When Na2S (Fm-3m) is measured, the C11 is 81.4 GPa (antifluorite), the C12 is 33.4 GPa (antifluorite) and the C44 is 21.3 GPa (antifluorite).
Task: estimate the PET-OMAD-S (machine-learned potential) result for cubic disodium sulfide.
Answer: shear modulus (Hill average) 15.95 GPa, Young's modulus (Hill average) 40.27 GPa, elastic constant C11 50.78 GPa, elastic constant C12 16.93 GPa, elastic constant C44 15.34 GPa and Poisson's ratio (Hill average) 0.262

Experiment gives GeTe (R3m) a shear modulus of 23.4 GPa (ultrasonic pulse-echo time of flight) and a Young's modulus of 58.5 GPa (rhombohedral, ceramic, 300 K, derived from ultrasonic sound velocities).
Q: What does DFT-PBEsol give for rhombohedral germanium monotelluride?
A: The shear modulus (Hill average) is 33.19 GPa, the Young's modulus (Hill average) is 79.56 GPa, the elastic constant C11 is 105.9 GPa, the elastic constant C12 is 19.16 GPa and the elastic constant C13 is 25.77 GPa.

Experimentally, MgO (Fm-3m) has a shear modulus of 130 GPa, a Young's modulus of 320 GPa (cubic), a C11 of 286 GPa (single crystal, 293 K, ultrasonic), a C12 of 96.4 GPa (cubic, single crystal) and a C44 of 155 GPa (rocksalt (cubic periclase), single crystal, 300 K, Brillouin light scattering).
Task: estimate the DFT-PBEsol result for periclase (magnesia).
Answer: shear modulus (Hill average) 127.6 GPa, Young's modulus (Hill average) 302.9 GPa, elastic constant C11 300.1 GPa, elastic constant C12 91.67 GPa and elastic constant C44 146.0 GPa

Experimentally, SnTe (Fm-3m) at ambient pressure has a shear modulus of 20.8 GPa (isotropic average of measured elastic constants), a Young's modulus of 51.2 GPa (ultrasonic pulse echo), a C11 of 109.3 GPa (298 K), a C12 of 7.5 GPa (298 K), a C44 of 9.7 GPa (single crystal) and a Poisson's ratio of 0.3 (ultrasonic pulse echo).
Q: What does DFT-PBEsol give for rock-salt SnTe (space group Fm-3m) (at 6 GPa)?
A: The shear modulus (Hill average) is 36.38 GPa, the Young's modulus (Hill average) is 93.65 GPa, the elastic constant C11 is 204.9 GPa, the elastic constant C12 is 7.43 GPa, the elastic constant C44 is 15.79 GPa and the Poisson's ratio (Hill average) is 0.287.

Q: What does PET-OMat-S (machine-learned potential) give for V3CdN (space group Pm-3m) (on the lattice of Ni3CdN)?
A: The shear modulus (Hill average) is 86.19 GPa, the Young's modulus (Hill average) is 237.2 GPa, the elastic constant C11 is 479.2 GPa, the elastic constant C12 is 237.4 GPa, the elastic constant C44 is 68.54 GPa and the Poisson's ratio (Hill average) is 0.376.

Task: estimate the PET-OMAD-S (machine-learned potential) result for Al2InN3 (space group No. 156).
Answer: shear modulus (Hill average) 83.13 GPa, Young's modulus (Hill average) 214.4 GPa, elastic constant C11 294.6 GPa, elastic constant C12 109.4 GPa, elastic constant C13 87.98 GPa and elastic constant C33 370.6 GPa

Task: estimate the MACE-MPA-0 (machine-learned potential) result for N2RuV (space group No. 187).
Answer: shear modulus (Hill average) 110.6 GPa, Young's modulus (Hill average) 298.4 GPa, elastic constant C11 497.2 GPa, elastic constant C12 271.2 GPa, elastic constant C13 230.4 GPa and elastic constant C33 511.1 GPa

Task: estimate the PET-OMAD-S (machine-learned potential) result for chalcopyrite zinc tin diphosphide (space group No. 122).
Answer: shear modulus (Hill average) 35.94 GPa, Young's modulus (Hill average) 92.07 GPa, elastic constant C11 100.2 GPa, elastic constant C12 54.11 GPa, elastic constant C13 54.75 GPa and elastic constant C33 103.1 GPa

When KF (Fm-3m) is measured, the shear modulus is 16 GPa, the Young's modulus is 41 GPa, the C11 is 64.9 GPa (cubic, single crystal, 295 K), the C12 is 15.2 GPa (cubic, single crystal, 295 K) and the C44 is 12.5 GPa (single crystal, 300 K).
Task: estimate the DFT-PBE result for rock salt potassium fluoride.
Answer: shear modulus (Hill average) 16.75 GPa, Young's modulus (Hill average) 42.25 GPa, elastic constant C11 60.48 GPa, elastic constant C12 14.06 GPa and elastic constant C44 13.43 GPa

Task: estimate the PET-MAD-S 1.6 (machine-learned potential) result for VWCP (space group R3m).
Answer: shear modulus (Hill average) 105.2 GPa, Young's modulus (Hill average) 275.9 GPa, elastic constant C11 368.9 GPa, elastic constant C12 178.1 GPa, elastic constant C13 177.2 GPa and elastic constant C33 397.3 GPa

In experiments on NaBr (Fm-3m), the shear modulus is 11 GPa (cubic, 293 K, polycrystal average from single-crystal data), the Young's modulus is 29 GPa, the C11 is 40 GPa (cubic, single crystal, 298 K), the C12 is 9.7 GPa (rock-salt, single crystal, 293 K) and the C44 is 9.9 GPa (295 K).
Task: estimate the DFT-PBEsol result for rock-salt NaBr (space group Fm-3m).
Answer: shear modulus (Hill average) 12.13 GPa, Young's modulus (Hill average) 30.61 GPa, elastic constant C11 45.46 GPa, elastic constant C12 9.45 GPa, elastic constant C44 9.26 GPa and highest zone-centre vibration of the computed cell 151.2 cm⁻¹

Q: What does DFT-PBEsol give for cristobalite-type BPO4 (space group I-4) (+0.5% biaxial strain in the (110) plane)?
A: The shear modulus (Hill average) is 59.72 GPa, the Young's modulus (Hill average) is 131.9 GPa, the energy relative to the unstrained cell is 0.218 meV/atom, the mean in-plane stress, positive in tension is 0.824 GPa and the Poisson's ratio (Hill average) is 0.104.

Task: estimate the PET-OMAD-S (machine-learned potential) result for As3Ga4N (space group No. 215).
Answer: shear modulus (Hill average) 45.58 GPa, Young's modulus (Hill average) 115.4 GPa, highest zone-centre vibration of the computed cell 437.4 cm⁻¹, energy of mixing from GaAs and GaN in the F-43m structure 176.3 meV/atom, Poisson's ratio (Hill average) 0.265 and Vickers hardness (empirical estimate) 6.883 GPa

Task: estimate the DFT-PBEsol result for ordered Zn0.25Cd0.75Te (space group No. 215).
Answer: shear modulus (Hill average) 15.91 GPa, Young's modulus (Hill average) 42.62 GPa, highest zone-centre vibration of the computed cell 168.9 cm⁻¹, energy of mixing from CdTe and ZnTe in the F-43m structure 6.785 meV/atom, Poisson's ratio (Hill average) 0.339 and longitudinal speed of sound in a polycrystal 3.355 km/s

Q: What does DFT-PBEsol give for antiperovskite NSbSr3?
A: The shear modulus (Hill average) is 41.31 GPa, the Young's modulus (Hill average) is 97.32 GPa, the elastic constant C11 is 111.2 GPa, the elastic constant C12 is 19.96 GPa, the elastic constant C44 is 38.68 GPa and the highest zone-centre vibration of the computed cell is 238.7 cm⁻¹.

When Ge (Fd-3m) at ambient pressure is measured, the shear modulus is 54.8 GPa, the Young's modulus is 128 GPa, the C11 is 129.2 GPa (single crystal, 273 K, high purity), the C12 is 48 GPa (single crystal, 300 K) and the Poisson's ratio is 0.28. When Ge (diamond structure, Fd-3m) at ambient pressure is measured, the C44 is 67.3 GPa (elastic wave velocity).
Q: What does PET-OMAD-S (machine-learned potential) give for diamond-cubic Ge (space group Fd-3m) (at 1.5 GPa)?
A: The shear modulus (Hill average) is 39.73 GPa, the Young's modulus (Hill average) is 100.5 GPa, the elastic constant C11 is 109.2 GPa, the elastic constant C12 is 52.13 GPa, the elastic constant C44 is 49.57 GPa and the Poisson's ratio (Hill average) is 0.265.

Q: What does PET-OMAD-S (machine-learned potential) give for In2Na3S6Sc (space group No. 12)?
A: The shear modulus (Hill average) is 29.99 GPa, the Young's modulus (Hill average) is 74.97 GPa, the highest zone-centre vibration of the computed cell is 296.5 cm⁻¹, the energy of mixing from NaInS2 and NaScS2 in the R-3m structure is 18.43 meV/atom, the Poisson's ratio (Hill average) is 0.250 and the longitudinal speed of sound in a polycrystal is 4.980 km/s.

Q: What does DFT-PBEsol give for zinc blende beryllium selenide (space group No. 216) (pressure: 12 GPa)?
A: The shear modulus (Hill average) is 61.08 GPa, the Young's modulus (Hill average) is 157.4 GPa, the elastic constant C11 is 178.9 GPa, the elastic constant C12 is 96.63 GPa and the elastic constant C44 is 79.58 GPa.

Experiment gives AlB2 (P6/mmm) a Young's modulus of 500 GPa (platelet).
Q: What does PET-OMAD-S (machine-learned potential) give for AlB2 (aluminium diboride) (space group No. 191)?
A: The shear modulus (Hill average) is 104.8 GPa, the Young's modulus (Hill average) is 264.5 GPa, the elastic constant C11 is 564.4 GPa, the elastic constant C12 is 97.28 GPa, the elastic constant C13 is -0.44 GPa and the elastic constant C33 is 394.0 GPa.

Experimentally, RuSc (Pm-3m) has a Young's modulus of 155 GPa (B2).
Q: What does PET-MAD-S 1.6 (machine-learned potential) give for CsCl-type RuSc?
A: The shear modulus (Hill average) is 54.61 GPa, the Young's modulus (Hill average) is 143.5 GPa, the elastic constant C11 is 235.4 GPa, the elastic constant C12 is 75.22 GPa, the elastic constant C44 is 42.08 GPa and the Poisson's ratio (Hill average) is 0.314.

Q: What does DFT-PBEsol give for antifluorite Rb2S (space group Fm-3m) (+1.5% uniaxial strain along [001])?
A: The shear modulus (Hill average) is 8.04 GPa, the Young's modulus (Hill average) is 20.96 GPa, the energy relative to the unstrained cell is 0.336 meV/atom, the uniaxial stress, positive in tension is 0.390 GPa and the Poisson's ratio (Hill average) is 0.303.

Q: What does PET-OMAD-S (machine-learned potential) give for NaLi2Rh3O6 (space group C2/m)?
A: The shear modulus (Hill average) is 57.54 GPa, the Young's modulus (Hill average) is 149.7 GPa, the highest zone-centre vibration of the computed cell is 564.1 cm⁻¹, the energy of mixing from NaRhO2 and LiRhO2 in the R-3m structure is 17.86 meV/atom, the Poisson's ratio (Hill average) is 0.301 and the longitudinal speed of sound in a polycrystal is 5.709 km/s.

Q: What does DFT (LDA) give for half-Heusler LiCdN (space group F-43m)?
A: The shear modulus (Hill average) is 32.32 GPa, the Young's modulus (Hill average) is 88.24 GPa, the elastic constant C11 is 215.5 GPa, the elastic constant C12 is 55.61 GPa, the elastic constant C44 is 15.75 GPa and the Poisson's ratio (Hill average) is 0.365.

Task: estimate the DFT-PBEsol result for M-yttrium orthoniobate.
Answer: shear modulus (Hill average) 68.52 GPa, Young's modulus (Hill average) 179.1 GPa, Poisson's ratio (Hill average) 0.307, longitudinal speed of sound in a polycrystal 6.609 km/s and transverse speed of sound in a polycrystal 3.486 km/s